How well do first-principles methods describe RbY(SeO3)2 (Pnma)?

### Volume
| source | value | notes |
|---|---|---|
| r2SCAN meta-GGA | 17.62 Å³/atom | calculated |
| r²SCAN+rVV10 | 16.75 Å³/atom | calculated |
| lab | 17.33 Å³/atom | 298 K, diffraction |